DFT results

Experiment gives Fe3Ge (Pm-3m) an ordered moment of 2.2 μB (for Fe, magnetization and Mossbauer spectroscopy). Fe3Ge (space group Fm-3m) was studied in r2SCAN+rVV10, where its DOS within ~0.2 eV of EF equals 0.758 states/eV per atom, its mean carrier speed at the Fermi energy equals 3.704 10⁵ m/s, its degree of spin polarisation around EF equals -49.21 % and its largest on-site spin moment equals 2.694 Bohr magnetons.

ZrFe₅ (space group F4̄3m) (at 5 GPa) was studied in r²SCAN, where its DOS within ~0.2 eV of EF equals 0.374 states/eV per atom, its degree of spin polarisation around EF equals -32.54 % and its largest on-site spin moment equals 3.045 Bohr magnetons.

PtCu₅ (space group P6̄2m) was studied in v2-sregTM, where its DOS within ~0.2 eV of EF equals 0.358 states/eV per atom.

Within HSE, Mo3AlGa2Sb3 (space group Fmm2) (-2.4% biaxial strain in the (100) plane) is found to have a DOS within ~0.2 eV of EF of 0.053 states/eV per atom, an E(ε) − E(0) of 26.19 meV atom⁻¹ and a mean biaxial stress (tension positive) of -10.97 GPa.

Fe₃GaAl₂ (space group P4/mmm) (-2.4% biaxial strain in the (001) plane) was studied in v2-sregTM, where its DOS within ~0.2 eV of EF equals 1.021 states/eV per atom, its degree of spin polarisation around EF equals -75.59 % and its largest on-site spin moment equals 0.816 Bohr magnetons.

Ca₅Pd (space group P6̄2m) was studied in GGA-PBEsol, where its DOS within ~0.2 eV of EF equals 0.859 states/eV per atom.

Within vdW-DF2, LaCuIrP₂ (space group I4̄m2) (remark: doubtful: it relaxed to a cell whose proportions differ from the given one's by over 8%) is found to have a DOS within ~0.2 eV of EF of 0.665 states/eV per atom.

TaRu₂Al₃ (space group P4mm) was studied in r²SCAN, where its DOS within ~0.2 eV of EF equals 0.330 states/eV per atom, its ħω_p (directional average) equals 2.896 eV, its unscreened plasma energy in the basal plane equals 3.265 eV, its c-axis Drude plasma frequency equals 1.960 eV, its direction-averaged ρλ equals 22.79 10⁻¹⁶ Ω m² and its bulk resistivity × MFP, basal plane equals 18.18 10⁻¹⁶ Ω m².

Within GGA-PBEsol, SnGe2C (space group R3m) (-2% biaxial strain in the (0001) plane) is found to have a DOS within ~0.2 eV of EF of 0.109 states/eV per atom, a ħω_p (directional average) of 1.520 eV, an unscreened plasma energy in the basal plane of 1.656 eV, a c-axis Drude plasma frequency of 1.200 eV, a direction-averaged ρλ of 90.67 10⁻¹⁶ Ω m² and a bulk resistivity × MFP, basal plane of 78.61 10⁻¹⁶ Ω m².

Within OFR2, Pt₃Al (space group Pm3̄m) (-3.6% biaxial strain in the (001) plane, other dimensions held) is found to have a DOS within ~0.2 eV of EF of 0.594 states/eV per atom, a mean carrier speed at the Fermi energy of 4.140 10⁵ m/s, an E(ε) − E(0) of 75.42 meV atom⁻¹ and a mean biaxial stress (tension positive) of -25.49 GPa.

Within rMS-RPBEl, TaWSe₃Te (space group P3m1) (+4.5% shear strain between [0001] and [1-100]) is found to have a DOS within ~0.2 eV of EF of 0.547 states/eV per atom.

CaLaAu₂ (space group Fm3̄m) was studied in HSE12s+SOC, where its DOS within ~0.2 eV of EF equals 0.628 states/eV per atom and its mean carrier speed at the Fermi energy equals 5.063 10⁵ m/s.

Within HSE, LaMo₂Si₂C (space group P4/mmm) (+2.4% uniaxial strain along [110], other dimensions held) is found to have a DOS within ~0.2 eV of EF of 0.328 states/eV per atom, an E(ε) − E(0) of 9.489 meV atom⁻¹ and a uniaxial stress σ (positive in tension) of 7.439 GPa.

Within WC, TiNiGe (space group P4/nmm) is found to have a DOS within ~0.2 eV of EF of 0.505 states/eV per atom.

HfYB₄ (space group Pmmm) was studied in r2SCAN+SOC, where its DOS within ~0.2 eV of EF equals 0.189 states/eV per atom.

Within optPBE-vdW, Ir₃CuAl₄ (space group P4/mmm) (on the lattice of Co3CuAl4) is found to have a DOS within ~0.2 eV of EF of 0.205 states/eV per atom.

YZrIr2Al (space group I-4m2) was studied in HSEsol+SOC, where its DOS within ~0.2 eV of EF equals 0.492 states/eV per atom.

Within r2SCAN+SOC, Cu2GeS3 (space group Imm2) (-1.5% uniaxial strain along [010]) is found to have a DOS within ~0.2 eV of EF of 0.068 states/eV per atom, an E(ε) − E(0) of 1.456 meV atom⁻¹ and a uniaxial stress σ (positive in tension) of -1.688 GPa.

TaNbPd (space group P4/nmm) was studied in r2SCAN+SOC, where its DOS within ~0.2 eV of EF equals 0.736 states/eV per atom.

Measurements on FeGe (P6/mmm) find an ordered moment of 1.67 μB (hexagonal, for Fe, 4.2 K). kagome iron germanide was studied in AM05+SOC, where its DOS within ~0.2 eV of EF equals 0.865 states/eV per atom, its largest on-site spin moment equals 1.446 Bohr magnetons and its maximum on-site orbital magnetic moment (absolute value) equals 0.047 Bohr magnetons.

Within mBEEF, RuRh₂Pt (space group I4̄m2) (+0.5% uniaxial strain along [001]) is found to have a DOS within ~0.2 eV of EF of 1.102 states/eV per atom, a mean carrier speed at the Fermi energy of 4.730 10⁵ m/s, an E(ε) − E(0) of 0.258 meV atom⁻¹ and a uniaxial stress σ (positive in tension) of 1.733 GPa.

Y₂PdTe (space group R3m) was studied in LDA, where its DOS within ~0.2 eV of EF equals 0.419 states/eV per atom and its mean carrier speed at the Fermi energy equals 3.083 10⁵ m/s.

Within GGA-PBEsol, Co₂Ni₃Ag (space group P4/mmm) (+0.75% biaxial strain in the (001) plane) is found to have a DOS within ~0.2 eV of EF of 1.064 states/eV per atom, a degree of spin polarisation around EF of -71.99 %, a largest on-site spin moment of 1.757 Bohr magnetons, an E(ε) − E(0) of 0.969 meV atom⁻¹ and a mean biaxial stress (tension positive) of 1.618 GPa.

HfTaTi₂N₄ (space group Pmm2) (on the lattice of HfZrTi2N4) was studied in optB86b-vdW, where its DOS within ~0.2 eV of EF equals 0.433 states/eV per atom.

Ni₂SnSb (space group P6̄m2) (-1.2% biaxial strain in the (0001) plane) was studied in r²SCAN, where its DOS within ~0.2 eV of EF equals 0.467 states/eV per atom, its mean carrier speed at the Fermi energy equals 6.786 10⁵ m/s, its ħω_p (directional average) equals 6.222 eV, its unscreened plasma energy in the basal plane equals 6.731 eV, its c-axis Drude plasma frequency equals 5.050 eV and its direction-averaged ρλ equals 9.599 10⁻¹⁶ Ω m².

Within WC, MgSrRh₄ (space group F4̄3m) is found to have a DOS within ~0.2 eV of EF of 1.148 states/eV per atom.

CdAuSn (space group F-43m) was studied in GAM, where its DOS within ~0.2 eV of EF equals 0.381 states/eV per atom, its mean carrier speed at the Fermi energy equals 10.30 10⁵ m/s, its ħω_p (directional average) equals 6.396 eV and its direction-averaged ρλ equals 12.80 10⁻¹⁶ Ω m².

Experimentally, unstrained Ni0.5Pt0.5 (alloy, Fm-3m) has an ordered moment of 0.28 μB (for Ni, magnetic diffuse neutron scattering). NiPt (space group R-3m) (+2.25% biaxial strain in the (10-10) plane) was studied in PBEsol+SOC, where its DOS within ~0.2 eV of EF equals 1.576 states/eV per atom, its largest on-site spin moment equals 0.760 Bohr magnetons and its maximum on-site orbital magnetic moment (absolute value) equals 0.068 Bohr magnetons.

Within HISS, TiRh₂Ga (space group P4/mmm) is found to have a DOS within ~0.2 eV of EF of 0.307 states/eV per atom and a mean carrier speed at the Fermi energy of 6.754 10⁵ m/s.

Within HISS, B2 VRu is found to have a DOS within ~0.2 eV of EF of 1.127 states/eV per atom and a mean carrier speed at the Fermi energy of 4.333 10⁵ m/s.

Within LDA (VWN), YNiHgGe₂ (space group I4̄m2) is found to have a DOS within ~0.2 eV of EF of 0.265 states/eV per atom.

Within LDA, A15 V₃Pd (space group Pm3̄n) is found to have a DOS within ~0.2 eV of EF of 1.598 states/eV per atom.